{"formula": "Nb2Hf3O10", "sg": "I4/mmm", "case": "biaxially strained by +2.4% in the (001) plane, cell otherwise fixed", "xc": "r2SCAN", "mean nearest-neighbour (NN) spacing [Å]": 2.200, "shortest O–neighbor distance in the first coordination shell [Å]": 2.193, "first-shell O bond distance (max.) [Å]": 2.572}
{"formula": "V6CN5", "sg": "P2/m", "xc": "r2SCAN", "enthalpy of formation [eV atom⁻¹]": -1.09}
{"formula": "GeSb2S4", "sg": "R3m", "case": "under 1.5 GPa", "xc": "r²SCAN+rVV10", "lowest optical phonon frequency at Γ (imaginary shown as negative) [1/cm]": 47.81}
{"formula": "orthorhombic InS", "sg": "Pnnm", "xc": "MACE-MPA-0 (machine-learned potential)", "remark": "without LO-TO splitting", "highest Γ-point phonon frequency [1/cm]": 304, "experiment": "highest zone-centre phonon = 317.6 cm⁻¹ (single crystal, 300 K, Raman scattering)"}
{"formula": "PtMg2", "sg": "P6222", "xc": "PET-OMat-S (machine-learned potential)", "enthalpy of formation [eV atom⁻¹]": -0.68, "experiment": "PtMg2 (I4/mcm): formation enthalpy = -195.6 kJ/mol (powder, 298 K, solution calorimetry in tin)"}
{"formula": "kappa-Al2O3", "xc": "r²SCAN+SOC", "conduction-band effective mass [m_e]": 0.39}
{"formula": "SiO2", "sg": "Pccn", "case": "+1.6% biaxial strain parallel to (100)", "xc": "PBEsol", "volume [Å³ per atom]": 14.0, "experiment": "unstrained SiO2 (P3121): volume = 12.58 Å³/atom (diffraction)"}
{"formula": "Li3VP2O8", "sg": "C2/m", "xc": "r2SCAN", "largest local spin magnetic moment μ_spin [μB]": 1.870}
{"formula": "V3NbO8", "sg": "P2/m", "xc": "PBEsol", "mean density of states in a window of roughly ±0.4 eV centred on E_F [states/eV per atom]": 0.497, "spin polarization near the Fermi level [%]": 82.53, "largest local spin magnetic moment μ_spin [μB]": 1.060}
{"formula": "rock-salt InAs", "sg": "Fm-3m", "xc": "LDA", "mean density of states in a window of roughly ±0.2 eV centred on E_F [states/eV per atom]": 0.613, "mean Fermi speed [10⁵ m/s]": 8.284}
{"formula": "InCu7O4", "sg": "C2/m", "case": "+1.5% biaxial strain in the (001) plane", "xc": "HSE03", "calculated E_gap [eV]": 0.99}
{"formula": "ilmenite-type TiZnO3", "case": "[11-20] axis strained uniaxially by +0.8%", "xc": "PET-MAD-S 1.6 (machine-learned potential)", "strain energy E_s [meV/atom]": 0.439, "stress along the uniaxial loading direction (positive for tension) [GPa]": 1.694}
{"formula": "CrWCN", "sg": "I-4m2", "xc": "AM05", "net magnetic moment μ [Bohr magnetons per atom]": 0.45}
{"formula": "hexagonal-diamond Ge", "sg": "P63/mmc", "case": "biaxially strained by -3% in the (0001) plane, cell otherwise fixed", "xc": "HSE06", "calculated E_gap [eV]": 0.41}
{"formula": "InSe", "case": "nanosheet", "xc": "TPSS", "orientationally averaged effective hole mass (harmonic average) [m_e]": 4.267}
{"formula": "PbSiCSn", "sg": "Cm", "case": "at 0.5 GPa", "xc": "PBEsol", "a [Å]": 26.76, "lattice parameter b [Å]": 3.215, "lattice parameter c [Å]": 5.736, "ρ [g/cc]": 7.523, "mean nearest-neighbour (NN) spacing [Å]": 2.260}
{"formula": "GaNiMn2N", "sg": "P4/mmm", "xc": "LDA", "volume [Å³ per atom]": 10.3}
{"formula": "Hf2GeO6", "sg": "Immm", "xc": "r2SCAN", "volume [Å³ per atom]": 10.1}
{"formula": "Hf3Zr3CN5", "sg": "P2/m", "xc": "PBE", "calculated E_gap [eV]": 0.00}
{"formula": "CdMgZn2Te4", "sg": "Pmm2", "case": "+4.5% uniaxial strain along [010]", "xc": "MACE-MPA-0 (machine-learned potential)", "strain energy E_s [meV/atom]": 7.968, "stress along the uniaxial loading direction (positive for tension) [GPa]": 1.686}
{"formula": "AlSc2LuN4", "sg": "I-4m2", "xc": "PET-MAD-S 1.6 (machine-learned potential)", "lowest optical phonon frequency at Γ (imaginary shown as negative) [1/cm]": -155.4}
{"formula": "CdMg2Ge3O6", "sg": "Cm", "xc": "r2SCAN", "conduction-band effective mass [m_e]": 0.52}
{"formula": "Zr2Ba2Ge3O12", "sg": "R-3", "xc": "PBEsol", "volume [Å³ per atom]": 12.1}
{"formula": "Ga2SeS", "case": "sheet", "xc": "PBE", "mean nearest-neighbour (NN) spacing [Å]": 2.411, "geometric thickness (center to center of the outermost atoms) [Å]": 3.396, "a [Å]": 3.738, "lattice parameter b [Å]": 9.887, "average nearest-neighbor distance at the 4-coordinate Ga site [Å]": 2.448}
{"formula": "Zr2SrBaO6", "sg": "P4/mmm", "case": "-0.75% biaxial strain parallel to (001)", "xc": "PBE", "volume [Å³ per atom]": 14.7}
{"formula": "elpasolite Cs2LiLaCl6", "sg": "Fm-3m", "case": "+1.5% shear strain between [001] and [110]", "xc": "r2SCAN", "ε(0)": 10.0}
{"formula": "Ga2Sc5N7", "sg": "R-3m", "xc": "PBE", "volume [Å³ per atom]": 11.0}
{"formula": "greenockite (CdS)", "case": "+1.2% biaxial strain parallel to (0001)", "xc": "PBE0@PBE", "calculated E_g^dir [eV]": 2.801, "experiment": "unstrained CdS (P63mc): band gap = 2.42 eV (bulk)"}
{"formula": "zinc-blende AlP", "case": "[110] axis strained uniaxially by -0.8%", "xc": "GFN1-xTB (tight binding)", "strain energy E_s [meV/atom]": 0.420, "stress along the uniaxial loading direction (positive for tension) [GPa]": -0.813}
{"formula": "β-tin Si", "xc": "GFN1-xTB (tight binding)", "remark": "without LO-TO splitting", "highest Γ-point phonon frequency [1/cm]": 291, "experiment": "Si (Fd-3m): highest zone-centre phonon = 520 cm⁻¹ (Raman scattering)"}
{"formula": "InSbNAs", "sg": "R3m", "xc": "PBEsol", "volume [Å³ per atom]": 24.4}
{"formula": "Mn3SnC", "sg": "Pm-3m", "xc": "PBE", "ρ [g/cc]": 8.343, "mean nearest-neighbour (NN) spacing [Å]": 2.106, "a [Å]": 3.889, "average nearest-neighbor distance at the 12-coordinate Sn site [Å]": 2.750, "experiment": "a = 3.996 Å (cubic antiperovskite, 300 K, neutron powder diffraction)"}